{"formula": "Al2YGe2", "sg": "#164", "xc": "AM05", "average DOS within approximately ±0.4 eV of the Fermi level [states/eV per atom]": 0.291}
{"formula": "(11-20)-oriented TaHfC2 surface", "sg": "#166", "case": "slab thickness = 4.8 Å", "xc": "r2SCAN", "calculated bandgap [eV]": 0.00}
{"formula": "Al3Ag", "sg": "#123", "case": "Ga_Al (next to 4 Ag and 8 Al), -1% biaxial strain in the (001) plane, 1/24 doping", "xc": "PBE", "average DOS within approximately ±0.4 eV of the Fermi level [states/eV per atom]": 0.322}
{"formula": "(001)-oriented NiSi surface", "sg": "#59", "case": "slab thickness = 14.0 Å", "xc": "PBE", "workfunction [eV]": 4.62, "observed": "NiSi (Pnma): work function 4.84 eV (approximate value)"}
{"formula": "GaS", "sg": "#187", "case": "two-dimensional crystal, 4 ML", "xc": "HSE06@PBE", "calculated smallest direct gap [eV]": 2.862, "observed": "bulk GaS (P63/mmc): smallest direct gap 2.92 eV (modulated reflectance at room temperature)"}
{"formula": "Pb2GeSiO8", "sg": "C2/m", "xc": "PBE", "formation energy per atom [eV per atom]": -1.34}
{"formula": "In2Al3As5", "sg": "Imm2", "xc": "PBE0@PBE", "calculated bandgap [eV]": 2.25}
{"formula": "WC-type NbN", "sg": "P-6m2", "case": "Sn substituting for Nb, under +0.75% of biaxial strain in the (0001) plane, 5.56% Sn", "xc": "PBEsol", "lattice parameter a [Å]": 2.956, "unit-cell edge length c [Å]": 2.871, "average bond length at the dopant site (6 nearest neighbors) [Å]": 2.366, "volumetric strain based on volume per atom [%]": 0.813}
{"formula": "GaMn", "case": "(101) surface slab, thickness ≈ 9 Å, indexed as {111} in the underlying cubic cell, Hg substituted for the outermost Ga", "xc": "PBEsol", "net magnetization [μ_B/atom]": 1.58}
{"formula": "(010)-oriented WTaSi4 surface", "sg": "#65", "case": "slab thickness = 8.0 Å", "xc": "PBEsol", "E_surf [J m⁻²]": 2.43}
{"formula": "(11-20)-oriented Sc2Y2Si3 surface", "sg": "#187", "case": "slab thickness = 4.7 Å", "xc": "PBEsol", "EA [eV]": 3.43}
{"formula": "NbBiC2", "sg": "#160", "case": "two-dimensional crystal, 1-layer slab", "xc": "PBE+D3(BJ)", "mean distance to the closest neighbouring atom [Å]": 2.118, "z_max − z_min of the atomic positions [Å]": 3.672, "lattice parameter a [Å]": 3.456}
{"formula": "ordered W0.4Mo0.6", "sg": "#12", "xc": "r2SCAN", "average DOS within approximately ±0.4 eV of the Fermi level [states/eV per atom]": 0.528}
{"formula": "TaSiC2", "sg": "R3m", "xc": "MACE-MPA-0 (machine-learned potential)", "formation energy per atom [eV per atom]": 0.05}
{"formula": "GaLuO3", "sg": "#12", "case": "neutral V_Lu, simulation box of 30 atoms", "xc": "PBEsol", "cell spin magnetic moment [μB]": 3, "largest local magnetic moment (spin contribution) [μB]": 0.432}
{"formula": "Al2CuIr", "sg": "#123", "xc": "PET-MAD-S 1.6 (machine-learned potential)", "volume per atom [Å^3/atom]": 13.2}